Computed values

PdTl2F6 (palladium thallium fluoride) in Fm-3m, uniaxial [110] strain of -1.5% by PBEsol → atomic volume 17.2 Å³/atom
Pd-In-Hf compound Pd2InHf in Cmmm by HSE12s → atomic volume 18.2 Å³/atom
FeCo3Ni2Zn2N2 in Fmmm by HSE06 → atomic volume 11.0 Å³/atom
TiO2 (titanium dioxide) in Pna21 by LDA+U → atomic volume 24.4 Å³/atom [lab value: TiO2 (P42/mnm): volume = 10.39 Å³/atom (diffraction)]
MoW3S2Se6 in P3m1 by rVV10 → atomic volume 20.6 Å³/atom
RbK2ScCl6 (rubidium potassium scandium chloride) in R-3 by LDA → atomic volume 29.2 Å³/atom
TaW in Pmm2 by r²SCAN → atomic volume 17.2 Å³/atom
BaCaF2Br2 in P4mm by PET-MAD-S 1.6 (machine-learned potential) → atomic volume 22.5 Å³/atom